Computed values

V$_2$AsP$_7$ (Cc, no. 9); DFT-PBE; largest on-site spin moment 1.000 μ_B
In$_3$Ga$_3$As$_4$Sb$_2$ (P3m1, no. 156); TPSS; calculated band-gap energy 0.0 eV
LaYTa2O8 (P2), +1.6% uniaxial strain along [001], other dimensions held; SevenNet-l3i5+D3(BJ) (machine-learned potential); strain-induced change in total energy 2.644 meV per atom; σ (uniaxial, tension positive) 4.062 GPa
Ta$_3$Nb$_3$CN$_2$ (P3m1, no. 156), -2.25% biaxial strain in the (0001) plane; DFT (LDA); density of states N(E) averaged over approximately E$_F$ ± 0.2 eV 0.407 states/eV per atom
CuAu-ordered Ga$_2$AsP, on the lattice of Al2AsP; rSCAN; calculated band-gap energy 1.5 eV [measured: unstrained Ga2AsP (alloy, F-43m): band gap = 2.0 eV (300 K)]
CGeSi$_4$ (Imm2, no. 44), -3% uniaxial strain along [100]; DFT-PBEsol; density of states N(E) averaged over approximately E$_F$ ± 0.2 eV 0.152 states/eV per atom; strain-induced change in total energy 7.132 meV per atom; σ (uniaxial, tension positive) -3.926 GPa
orthorhombic ordered Cd$_{0.5}$Hg$_{0.5}$S$_{0.25}$Se$_{0.25}$Te$_{0.5}$ (Pmm2, no. 25); PET-OMat-S (machine-learned potential); volume 32 A^3/atom
Sn4S3Se5 (P3m1), on the lattice of Mo4S3Se5; PBE+D3(BJ); mean nearest-neighbour distance 2.650 Å; average nearest-neighbor distance at the 6-coordinate Sn site 2.722 Å
Ti$_2$NBr (P$\bar{6}$m2, no. 187); DFT-PBEsol; unit-cell edge length a 3.065 Å; lattice constant c 6.463 Å; mass density 5.987 g cm⁻³; mean nearest-neighbour distance 2.293 Å; shortest Br–neighbor distance in the first coordination shell 2.644 Å; longest Br bond length in the first coordination shell 2.644 Å
HfSTe, isolated sheet, -1.2% biaxial strain in its plane; DFT (r2SCAN); EA 4.6 eV
BiSbSeTe$_2$, isolated sheet; DFT-PBEsol; unit-cell edge length a 4.208 Å; mean nearest-neighbour distance 2.957 Å; vertical height h between the lowest and highest atoms 7.293 Å
LiNbO3-type TiFeO$_3$; SevenNet-0 (machine-learned potential); volume 11 A^3/atom [measured: TiFeO3 (R-3): volume = 10.53 Å³/atom (diffraction)]
LaGaO3 (Pm-3m), at 2 GPa; DFT-PBEsol; unit-cell edge length a 3.855 Å; mass density 7.440 g cm⁻³; mean nearest-neighbour distance 2.087 Å; shortest Ga–neighbor distance in the first coordination shell 1.927 Å; longest Ga bond length in the first coordination shell 1.927 Å; dilatation ΔV/V -1.000 % [measured: LaGaO3 (perovskite, Pnma) at ambient pressure: density = 7.208 g/cm³ (from unit-cell volume)]
GaAl$_3$B$_2$N$_6$ (P3m1, no. 156); TPSS; calculated minimum direct band gap 3.314 eV
CaZrBi$_2$ (R$\bar{3}$m, no. 166); MACE-MPA-0 (machine-learned potential); E$_{form}$ -0.6 eV/atom
CdHgTe2 (P3m1), at 2 GPa; hybrid DFT (HSE06); calculated minimum direct band gap 0.579 eV